Computed values

Crystal & Space group & Case & measured & Theory & Result \\
\hline
C & Ia-3 & - & C (Fd-3m): volume 5.67 Å³/atom (313 K, diffraction) & LCBOP (force field) & volume 6 Å³ per atom \\
D019 Fe3Ga & P63/mmc & spins up-up-down & - & TM & theoretical band gap 0.0 eV \\